Simulation summary

MgCdS2 (P3m1) by DFT-PBE -> computed band gap 1.92 eV
ordered Hf0.6Ti0.4N (C2/m), P incorporated on the N sublattice (site 1 of 3), 1 of 15 replaced by DFT-PBEsol (remark: doubtful: it includes the strain energy of another functional's geometry) -> substitution energy 3.91 eV
A15 Nb3Ga (Pm-3n), Si incorporated on the Ga sublattice, 1 of 8 replaced by DFT-PBE -> density of states within about 0.4 eV of the Fermi level 1.193 states/eV per atom
Fe2Co5, (100) film, approximately 8 Å thick, {310} in cubic notation, with manganese replacing the outermost iron by DFT-r2SCAN -> work function 3.90 eV
BaRh2 (Fd-3m), neutral Rh vacancy, 24-atom cell, Ba-rich by DFT-r2SCAN (remark: doubtful) -> defect formation energy 0.31 eV
Sn3GeTe4Se4, sheet by DFT-PBEsol -> mean distance to the nearest neighbour 2.734 Å, height between the outermost atoms 3.464 Å, lattice constant a 7.688 Å, mean distance from Te to its 3 nearest neighbours 2.892 Å
zinc-blende AlAs (F-43m) by PET-MAD-S 1.6 (machine-learned potential) -> volume 22.9 Å³ per atom [experiment: volume 22.67 Å³/atom (diffraction)]
Sn2GeSeTe2 (11-20) surface (P3m1), t_film = 4.3 Å by revPBE -> electron affinity 3.66 eV
NbMoRu6 (P4/mmm), neutral interstitial C, biaxially strained by +2% in the (001) plane, cell of 32 atoms by LAK -> density of states within about 0.4 eV of the Fermi level 0.867 states/eV per atom
2H-tin(IV) sulfide (P-3m1), Hf incorporated on the Sn sublattice, biaxial ε_∥ = -2.4% on (0001), doping level 1/9 by MACE-MPA-0+D3(BJ) (machine-learned potential) -> substitution energy -3.11 eV
Si3Ge2Sn (11-20) surface (P3m1), H-terminated 8.1 Å slab by DFT-PBEsol -> distance between the film's outermost nuclei other than H 6.339 Å, shortest distance between two atoms other than H 2.357 Å
Ti2Cl3Br3 (Pm) by optB88-vdW -> volume 25.8 Å³ per atom
Cd3S2Se (Cm), neutral Cd vacancy (site 5 of 6), 36-atom supercell, elemental reference states by DFT-r2SCAN (remark: doubtful: it includes the strain energy of another functional's geometry) -> defect formation energy 4.15 eV
Sn3ZnO4 (I4mm) by DFT (LDA) -> computed band gap 1.27 eV
Pt2Si (I4/mmm), (100) surface, 7.9 Å film by WC -> density of states within about 0.2 eV of the Fermi level 0.546 states/eV per atom
Cu2O (Pn-3m), (111) surface, 7.3 Å film by PBEsol+U -> computed smallest direct gap 1.024 eV [experiment: bulk Cu2O (Pn-3m): band gap 2.2 eV (direct)]
Pt3Au (Cmmm), Ag substituting for Pt (next to 2 Au and 10 Pt), 4.17% Ag by DFT-PBEsol -> lattice constant a 5.583 Å, lattice constant b 7.963 Å, lattice constant c 2.789 Å, mean distance from the doped site to its 12 nearest neighbours 2.809 Å, change in volume per atom 0.255 %
PdCo2IrSi8 (P2/m) by DFT-PBE (remark: doubtful: it includes the strain energy of another functional's geometry) -> energy of formation -0.39 eV per atom
HgSnCO (11-20) surface (R3m), t_film = 3.6 Å by r2SCANh -> ionization potential 5.72 eV
γ-ferrous orthosilicate (Fd-3m), Nb incorporated on the Si sublattice, 1 of 4 replaced by DFT-PBE -> density of states within about 0.4 eV of the Fermi level 0.332 states/eV per atom, spin polarisation near the Fermi level -99.92 %, net spin moment of the cell 31 μB, largest spin moment on one atom 3.455 μB
WGeSi (I4mm), Ga substituting for Ge, 1 in 9 by DFT-PBEsol -> density of states within about 0.4 eV of the Fermi level 0.225 states/eV per atom
YInTeSe (11-20) surface (R3m), t_film = 8.4 Å by DFT (LDA) -> electron affinity 3.42 eV
SrZn2Si2 (010) surface (Imm2), t_film = 8.9 Å by DFT-PBE -> work function 3.48 eV
CdTeMoO6 (P-421m), sheet, 1 layer by PBE+D3(BJ) -> mean distance to the nearest neighbour 1.877 Å, height between the outermost atoms 7.916 Å, lattice constant a 5.286 Å